DFT results

Calculations on the Ag$_2$GeS$_3$(1 0 0) surface [Cmc2$_1$] (11.7 Å film) with r²SCAN yield a computed smallest direct gap of 1.440 eV. Measurements on bulk Ag2GeS3 (Cmc21) find a smallest direct gap of 2.13 eV (powder, UV-vis diffuse reflectance).
Calculations on the Tl$_3$AsSe$_3$(11$\bar{2}$0) surface [R3m] (4.9 Å film) with PBEsol yield a computed smallest direct gap of 1.653 eV. Experimentally, bulk Tl3AsSe3 (R3m) has a band gap of 1.3 eV.
Calculations on a 2D form of ZrSnS$_4$ [C2/m] (2 layers) with PBE+D3(BJ) yield a computed smallest direct gap of 0.814 eV.
Calculations on a (010) slab of Y$_3$Sc$_2$InN$_6$ (about 7 Å thick ({110} on the underlying tetragonal axes)) with HSE06 yield a computed smallest direct gap of 1.861 eV.
With r²SCAN, we obtain for a 2D form of BN [P$\bar{6}$m2] (1 layer) a computed smallest direct gap of 5.338 eV. In the lab, BN (hexagonal (layered), P63/mmc) shows a smallest direct gap of 6.42 eV (film, 300 K, photocurrent excitation spectroscopy).
With PBE+D3(BJ), we obtain for the rock-salt MgO(0 0 1) surface (10.5 Å film) a computed smallest direct gap of 3.691 eV. When bulk MgO (rock salt, Fm-3m) is measured, the band gap is 7.83 eV.
Calculations on Si2N2O [Cmc21] with PBE0@PBE yield a computed smallest direct gap of 7.258 eV.
Calculations on the antifluorite Rb$_2$Se(1 1 1) surface (4.6 Å film) with HSE06@PBE yield a computed smallest direct gap of 2.686 eV.
With rev-vdW-DF2, we obtain for a sheet of 2H-WTe2 [P63/mmc] (3 layers) a computed smallest direct gap of 1.040 eV.
With PBE, we obtain for ZnS2 [Pa-3] a computed smallest direct gap of 1.768 eV.
Calculations on Pb$_2$SnO$_3$ [P2$_1$/m] with HSE06@PBE yield a computed smallest direct gap of 2.571 eV.
With HSE06@PBE, we obtain for a 2D form of ZrSn$_2$S$_6$ [C2/m] (2 layers) a computed smallest direct gap of 2.297 eV.
Calculations on the (11-20) surface of In2AlP2As [P3m1] (6.2 Å film) with r2SCAN+D3(BJ) yield a computed smallest direct gap of 1.090 eV.
Calculations on the (10-10) surface of hexagonal Li3P [P63/mmc] (7.3 Å film) with HSE06 yield a computed smallest direct gap of 0.991 eV.
With HSE06@PBE, we obtain for orthorhombic SrZrO$_3$ [Pnma] a computed smallest direct gap of 5.746 eV.
Calculations on the (11-20) surface of wurtzite AlSb [P63mc] (10.9 Å film) with PBE+D2 yield a computed smallest direct gap of 1.342 eV. As measured, bulk AlSb (F-43m) has a smallest direct gap of 2.22 eV (300 K, optical).
With PBE, we obtain for the CdAl$_2$HfO$_6$(11$\bar{2}$0) surface [P$\bar{3}$m1] (6.8 Å film) a computed smallest direct gap of 2.196 eV.
Calculations on the Mg$_2$CdZnO$_4$(1 1 0) surface [P4mm] (6.6 Å film) with HSE06@PBE yield a computed smallest direct gap of 3.223 eV.
With PBE+D3(BJ), we obtain for a 2D form of SnPtS$_4$ [P2/m] (3 layers) a computed smallest direct gap of 1.341 eV.
Calculations on the (11-20) surface of wurtzite ZnS [P63mc] (9.5 Å film) with HSE06@PBE yield a computed smallest direct gap of 3.852 eV. Experimentally, bulk ZnS (2H, P63mc) has a band gap of 3.91 eV (2 K, gap at Gamma).
Calculations on the (11-20) face of Ge3SSeTe [P3m1] (4.0 Å slab) with PBE0@PBE yield a computed smallest direct gap of 2.353 eV.
Calculations on Ga$_3$ScAl$_2$N$_6$ [P31m] with GLLB-SC yield a computed smallest direct gap of 4.182 eV.
With HSE06@PBE, we obtain for the (0 0 1) facet of cerussite (PbCO$_3$) (17.1 Å film) a computed smallest direct gap of 4.960 eV. In the lab, bulk PbCO3 (Pnma) shows a band gap of 4.4 eV.
With revPBE+D3(BJ), we obtain for the wurtzite CdTe(11$\bar{2}$0) surface (6.9 Å film) a computed smallest direct gap of 2.148 eV. In experiments on CdTe (P63mc), the band gap is 1.47 eV (film, UV-Vis absorption).
Calculations on the (001) surface of rock-salt MgS [Fm-3m] (15.7 Å film) with PW91 yield a computed smallest direct gap of 3.061 eV.
Calculations on a sheet of MgSbSe3 [R-3] (2 layers) with PBE+D3 yield a computed smallest direct gap of 1.116 eV.
Calculations on SnSi$_2$Ge$_3$ [Pmn2$_1$] with LAK yield a computed smallest direct gap of 0.510 eV.
With HSE06, we obtain for WSTe [R3m] a computed smallest direct gap of 2.139 eV.
With HSE06, we obtain for the PbTe(0 1 0) surface [P6$_3$/mmc] (15.5 Å film) a computed smallest direct gap of 0.828 eV. In the lab, bulk PbTe (rocksalt, Fm-3m) shows a smallest direct gap of 0.32 eV (300 K).
Calculations on the Cd$_2$SeTe(11$\bar{2}$0) surface [P3m1] (8.9 Å film) with PBEsol yield a computed smallest direct gap of 1.522 eV.
With LDA, we obtain for the Ga$_3$AlP$_2$As$_2$(11$\bar{2}$0) surface [R3m] (5.9 Å film) a computed smallest direct gap of 0.425 eV.
Calculations on the SiGe(11$\bar{2}$0) surface [P3m1] (7.9 Å film, hydrogen-capped) with PBE yield a computed smallest direct gap of 1.248 eV.